crystal; space group; system; functional; result; observed
WC-type zirconium monotelluride; -; -; r2SCAN meta-GGA; "lattice parameter a 3.806 angstrom; c-axis lattice parameter 3.868 angstrom; crystallographic density D_x 7.487 g/cc; average nearest-neighbor distance 2.927 angstrom"; a = 3.763, c = 3.862 Å (diffraction)
Pb4Ga4GeS12; P-421c; -; HSE06 hybrid DFT; "lattice parameter a 12.84 angstrom; c-axis lattice parameter 6.260 angstrom; crystallographic density D_x 5.036 g/cc; average nearest-neighbor distance 2.363 angstrom; shortest center-to-vertex distance in the Pb coordination polyhedron 2.781 angstrom; d_max from Pb to its first coordination shell 3.611 angstrom"; a = 12.673, c = 6.128 Å (tetragonal), density 5.281 g/cm³ (tetragonal, calculated from X-ray cell)
V5MnSi2; P-4m2; -0.75% uniaxial strain along [001]; r2SCAN meta-GGA; "lattice parameter a 4.621 angstrom; c-axis lattice parameter 4.599 angstrom; crystallographic density D_x 6.184 g/cc; average nearest-neighbor distance 2.369 angstrom; shortest center-to-vertex distance in the Mn coordination polyhedron 2.300 angstrom; d_max from Mn to its first coordination shell 2.828 angstrom"; -
Pt8Cu3AgGa4; Immm; -; r2SCAN meta-GGA; "lattice parameter a 5.695 angstrom; lattice parameter b 7.050 angstrom; c-axis lattice parameter 11.40 angstrom; crystallographic density D_x 15.52 g/cc; average nearest-neighbor distance 2.642 angstrom; shortest center-to-vertex distance in the Cu coordination polyhedron 2.616 angstrom"; -